Simulation summary

scheelite-type KIO₄
functional: PBE0
E_form: -0.63 eV per atom
lab value: formation enthalpy = -467.2 kJ/mol (298 K)

CsCl-type TiNi
functional: vdW-DF2
magnetization M: 0.00 μB per atom

hexagonal ReB₂
functional: rev-vdW-DF2
B0: 343 GPa
lab value: bulk modulus = 334 GPa

wolframite NiWO₄
functional: PBE
V/N: 10.9 Å3/atom
lab value: volume = 10.65 Å³/atom (diffraction)

orthorhombic ZnSiN₂ (Pna2₁, no. 33)
functional: LDA
E_form: -1.10 eV per atom

tetragonal BaMoO₄
functional: HSE06
remark: the highest polar mode's
νTO(Γ): 829 cm^-1

MnP-type NiSi (Pnma)
functional: OFR2
a: 5.127 angstrom
lattice parameter b: 3.330 angstrom
lattice parameter c: 5.569 angstrom
lab value: a = 5.15, b = 3.35, c = 5.6 Å (powder, X-ray diffraction, on the paper's own axes)

tetragonal La₄InSbS₉ (P4₁2₁2, no. 92)
functional: HSE06+D3
calculated band gap: 3.10 eV
lab value: optical gap = 2.07 eV

rock-salt CdO
functional: r2SCAN+rVV10
a: 4.687 angstrom
lab value: a = 4.69 Å

Yb-211 (BaYb₂CuO₅)
functional: r²SCAN
remark: in its own antiferromagnetic order
magnetization M: 0.00 μB per atom

triclinic niobium bromide (NbBr₅) (P1̄, no. 2)
functional: r²SCAN
a: 6.710 angstrom
lattice parameter b: 7.284 angstrom
lattice parameter c: 9.844 angstrom
γ: 116.12 deg

GdFeO3 (Pnma)
functional: RPBE
remark: the highest polar mode's
νTO(Γ): 484 cm^-1

bismuthinite (Bi2S3) (Pnma)
functional: r2SCANh
G_iso: 14.0 GPa
Young's modulus (isotropic average): 36.0 GPa
polycrystalline Poisson's ratio ν: 0.287
elastic stiffness coefficient c11: 29.7 GPa
elastic stiffness coefficient c12: 15.9 GPa
elastic stiffness coefficient c13: 13.5 GPa
lab value: Young's modulus = 41.5 GPa

B20 CoSi
functional: LDA
elastic stiffness coefficient c33: 427 GPa
elastic stiffness coefficient c44: 136 GPa
elastic stiffness coefficient c66: 136 GPa
lab value: C44 = 115.9 GPa (single crystal, 300 K)

zinc-blende GaN (F-43m)
functional: MS2
νTO(Γ): 550 cm^-1
lab value: zone-centre TO phonon = 553 cm⁻¹ (3C, zero-pressure value of linear fit, Raman under pressure)

monoclinic ICl (P2₁/c, no. 14)
functional: r²SCAN
E_form: -0.21 eV per atom
lab value: formation enthalpy = -35 kJ/mol (monoclinic)

marcasite-type OsSb₂
functional: optB88-vdW
a: 6.015 angstrom
lattice parameter b: 6.777 angstrom
lattice parameter c: 3.271 angstrom
lab value: a = 5.912, b = 6.653, c = 3.196 Å (diffraction, on the paper's own axes)

K2Hg(CN)4 (Fd-3m)
functional: B3LYP
a: 13.055 angstrom
lab value: a = 12.76 Å (spinel)

orthorhombic europium indium phosphide (Eu₃In₂P₄) (Pnnm, no. 58)
functional: vdW-DF2
magnetization M: 2.32 μB per atom

orthorhombic molybdenum iodide (MoI₂) (Cmce, no. 64)
functional: r2SCAN+U+rVV10, corrected for spin-orbit coupling
E_form: -0.12 eV per atom
lab value: formation enthalpy = -105 kJ/mol, or -0.363 eV/atom

NaCl-type TmTe, valence configuration includes 4f
functional: r2SCAN+U
G_iso: 28.9 GPa
Young's modulus (isotropic average): 70.2 GPa
polycrystalline Poisson's ratio ν: 0.214
elastic stiffness coefficient c11: 101 GPa
elastic stiffness coefficient c12: 10.8 GPa
elastic stiffness coefficient c13: 10.8 GPa
lab value: C11 = 102 GPa, C12 = 6 GPa

eta-AuSn₄ (Ccce, no. 68)
functional: r²SCAN
energy required to separate the solid into free neutral atoms: 3.23 eV per atom

Ba3Bi2TeO9 (P-3c1)
functional: r2SCAN+D3
a: 6.195 angstrom
lattice parameter c: 14.731 angstrom
lab value: a = 6.183, c = 14.864 Å (diffraction)

orthorhombic lanthanum nickel oxide (La₄Ni₃O₁₀) (Cmce, no. 64)
functional: r2SCAN+U
magnetization M: 0.24 μB per atom

orthorhombic K₂SO₄
functional: PBE0
remark: the highest polar mode's
νTO(Γ): 1184 cm^-1

double perovskite Ba₂CoWO₆
functional: PBE+D3
remark: in its own antiferromagnetic order
magnetization M: 0.00 μB per atom
lab value: saturation moment per atom = 0.21 μB (in a saturating field, 1.6 K, pulsed-field magnetization)

1T-CrTe₂ (P3̄m1, no. 164)
functional: HSEsol
V/N: 25.1 Å3/atom

orthorhombic La₄FeSb₂Se₁₀ (Pbcm, no. 57)
functional: PBE+D3
remark: D3 may have made this false; in its own antiferromagnetic order
magnetization M: 0.00 μB per atom

M-type hexaferrite BaFe₁₂O₁₉
functional: PBE+U
spin moment per Fe atom: 3.86 μ_B
spin moment per O atom: 0.38 μ_B
lab value: ordered moment = 4.27 μB (single crystal, for Fe, 4 K, single-crystal neutron diffraction)

alpha-V₂C
functional: LAK
V/N: 11.0 Å3/atom
lab value: volume = 10.99 Å³/atom (diffraction)

orthorhombic calcium magnesium silicide (CaMgSi) (Pnma, no. 62)
functional: revPBE+D3
sound velocity, longitudinal: 7.03 km s⁻¹
transverse elastic wave velocity: 4.41 km s⁻¹
T_Debye: 518 K

α-VIr (Cmmm)
functional: r2SCANh
V/N: 13.6 Å3/atom
lab value: volume = 13.67 Å³/atom (diffraction)